First-principles data

With GFN1-xTB (tight binding), we obtain for WNb3SSe7 in P3m1 (remark: doubtful: it relaxed to a cell whose proportions differ from the given one's by over 8%; without LO-TO splitting) a highest-frequency Γ mode without LO–TO splitting of 315 cm^-1.
Calculations on monoclinic AsCo₂S₂Sb in P2₁, No. 4 (+1% uniaxial strain along [001]) with PBEsol (remark: without LO-TO splitting) yield a highest-frequency Γ mode without LO–TO splitting of 383 cm^-1.
Calculations on trigonal discandium carbide in P-3m1, No. 164 with PBEsol (remark: without LO-TO splitting) yield a highest-frequency Γ mode without LO–TO splitting of 476 cm^-1.
With r2SCAN, we obtain for orthorhombic Mo₄NbTa in Cmmm, No. 65 (+1.5% shear strain between [100] and [001]) (remark: without LO-TO splitting) a highest-frequency Γ mode without LO–TO splitting of 275 cm^-1.
Calculations on TaNb2Mo3 in Amm2 with PET-MAD-S 1.6 (machine-learned potential) (remark: without LO-TO splitting) yield a highest-frequency Γ mode without LO–TO splitting of 218 cm^-1.
Calculations on cubic KRbSe in F-43m, No. 216 with r2SCAN (remark: without LO-TO splitting) yield a highest-frequency Γ mode without LO–TO splitting of 111 cm^-1.
Calculations on orthorhombic Mo₃V in Immm, No. 71 with r2SCAN (remark: without LO-TO splitting) yield a highest-frequency Γ mode without LO–TO splitting of 288 cm^-1.
With PET-OMat-S (machine-learned potential), we obtain for monoclinic CrTa₅ in C2/m, No. 12 (+2% uniaxial strain along [001], other dimensions held) (remark: without LO-TO splitting) a highest-frequency Γ mode without LO–TO splitting of 207 cm^-1.
With HSE06, we obtain for cubic AlGeNi in F-43m, No. 216 (at 4 GPa) (remark: without LO-TO splitting) a highest-frequency Γ mode without LO–TO splitting of 307 cm^-1.
Calculations on SiGeS2Se2 in P-3m1 with vdW-DF2 (remark: without LO-TO splitting) yield a highest-frequency Γ mode without LO–TO splitting of 471 cm^-1.
Calculations on hexagonal AgAl₃CuNiZr₃ in P-6, No. 174 with PET-OMat-S (machine-learned potential) (remark: without LO-TO splitting) yield a highest-frequency Γ mode without LO–TO splitting of 316 cm^-1.
With PBEsol, we obtain for tetragonal aurous chloride in I4₁/amd, No. 141 (+3% biaxial strain in the (001) plane) (remark: without LO-TO splitting) a highest-frequency Γ mode without LO–TO splitting of 340 cm^-1.
Calculations on tetragonal MgS₃Te₂Zn₄ in I-4m2, No. 119 with PET-OMat-S (machine-learned potential) (remark: without LO-TO splitting) yield a highest-frequency Γ mode without LO–TO splitting of 331 cm^-1.
With PBEsol, we obtain for LuCu4Au in F-43m (remark: without LO-TO splitting) a highest-frequency Γ mode without LO–TO splitting of 310 cm^-1.
With PBEsol, we obtain for cubic barium aluminum niobate in Fm-3m, No. 225 (at 6 GPa) (remark: without LO-TO splitting) a highest-frequency Γ mode without LO–TO splitting of 794 cm^-1.
Calculations on β-WB in Cmcm (+0.5% uniaxial strain along [001]) with HSE06 (remark: without LO-TO splitting) yield a highest-frequency Γ mode without LO–TO splitting of 659 cm^-1.
With PBEsol, we obtain for rhombohedral HfInSe₂ in R-3m, No. 166 (remark: without LO-TO splitting) a highest-frequency Γ mode without LO–TO splitting of 236 cm^-1.
Experimentally, unstrained NbAs2 (monoclinic, C2/m) has a highest zone-centre phonon of 300 cm⁻¹ (single crystal, 10 K, polarized Raman scattering). Calculations on monoclinic niobium diarsenide in C2/m, No. 12 (+1.5% biaxial strain in the (001) plane, other dimensions held) with PET-OMat-S+D3(BJ) (machine-learned potential) (remark: without LO-TO splitting) yield a highest-frequency Γ mode without LO–TO splitting of 265 cm^-1.
Calculations on rhombohedral Bi₂MgTe₄ in R-3m, No. 166 with LDA (remark: without LO-TO splitting) yield a highest-frequency Γ mode without LO–TO splitting of 212 cm^-1.
Calculations on hexagonal CaMg₃ in P6₃/mmc, No. 194 with PET-OMAD-S (machine-learned potential) (remark: without LO-TO splitting) yield a highest-frequency Γ mode without LO–TO splitting of 222 cm^-1.
With r2SCAN, we obtain for rhombohedral S₃SeTeZn₅ in R3m, No. 160 (remark: without LO-TO splitting) a highest-frequency Γ mode without LO–TO splitting of 331 cm^-1.
Calculations on monoclinic bismuth sulphide in P2₁/m, No. 11 (on the lattice of Bi2Se3) with HSE06 (remark: without LO-TO splitting) yield a highest-frequency Γ mode without LO–TO splitting of 277 cm^-1.
With rVV10, we obtain for trigonal SSnTe₇Zr₃ in P3m1, No. 156 (-2.4% biaxial strain in the (0001) plane) (remark: without LO-TO splitting) a highest-frequency Γ mode without LO–TO splitting of 265 cm^-1.
With PET-OMat-S (machine-learned potential), we obtain for rhombohedral C₄GePb₂Si₃ in R3m, No. 160 (at 6 GPa) (remark: without LO-TO splitting) a highest-frequency Γ mode without LO–TO splitting of 869 cm^-1.